According to PET-MAD-S 1.6 (machine-learned potential), ReSSe in F-43m has a K0 of 96 GPa. At the DFT (r2SCAN) level, La2FeRuGe2 in P-4m2 (1/1 SL) shows a K0 of 70 GPa. At the MACE-MPA-0 (machine-learned potential) level, RhCu4 in I4/m shows a K0 of 152 GPa. At the PET-OMat-S (machine-learned potential) level, HfZrCdC in C2/m (2/2 SL) shows a K0 of 112 GPa. According to DFT-PBEsol, Pd2AlSn in P21/c (2/2 SL) has a K0 of 131 GPa. In the lab, Ag (fcc, Fm-3m) shows a bulk modulus of 103.6 GPa (298 K). At the DFT (r2SCAN) level, hcp silver shows a K0 of 102 GPa. According to r²SCAN+rVV10, MnIr2Co in P4/mmm (remark: doubtful) has a K0 of 232 GPa. According to PET-OMat-S (machine-learned potential), HfZr6In in P-6m2 has a K0 of 92 GPa. Experiment gives Mo2C (Pbcn) a bulk modulus of 307 GPa (by high-pressure x-ray diffraction). According to HSEsol, dimolybdenum carbide in P-3m1 has a K0 of 319 GPa. Measurements on CdSe (P63mc) find a bulk modulus of 53.2 GPa (ultrasonics). According to DFT-PBEsol, zinc-blende cadmium selenide has a K0 of 53 GPa. At the PET-OMAD-S+D3(BJ) (machine-learned potential) level, CaMgPb2P4 in I-4 (1/1 SL) shows a K0 of 49 GPa. At the PET-OMAD-S (machine-learned potential) level, LiMgYAg in F-43m (1/1 SL) shows a K0 of 43 GPa.